Calculated properties

| crystal | symmetry | observed | method | theoretical band gap Eg [eV] |
|---|---|---|---|---|
| orthorhombic Bi2Se3 | Pnma | Bi2Se3 (quintuple-layer structure, R-3m): band gap 0.3 eV (ARPES) | r2SCAN+rVV10 | 1.3 |